Ag₃SeF₂ (Immm, orthorhombic)
functional: r²SCAN
lattice constant a: 3.445 Å
lattice constant b: 5.237 Å
lattice constant c: 11.15 Å
density: 7.276 g/cm³
mean distance to the nearest neighbour: 2.415 Å
shortest distance between two atoms: 2.313 Å

Sn₂Rb₂O₃ (R-3m, rhombohedral)
functional: r²SCAN
lattice constant a: 6.118 Å
lattice constant c: 15.11 Å
expt.: a = 6.086, c = 15.101 Å (diffraction)

MnYMg₁₄ (P-6m2, hexagonal), substitutional lead impurity at the magnesium site (next to 12 Mg), substitution level 1/42
functional: GGA-PBEsol
lattice constant a: 6.418 Å
lattice constant c: 10.14 Å
mean distance from the doped site to its 12 nearest neighbours: 3.223 Å
change in volume per atom: 0.449 %

NiCo₃Si₈ (P4/mmm, tetragonal), substitutional manganese impurity at the cobalt site (site 1 of 2), substitution level 1/12
functional: r²SCAN
lattice constant a: 3.765 Å
lattice constant c: 10.69 Å
mean distance from the doped site to its 8 nearest neighbours: 2.309 Å
change in volume per atom: 0.417 %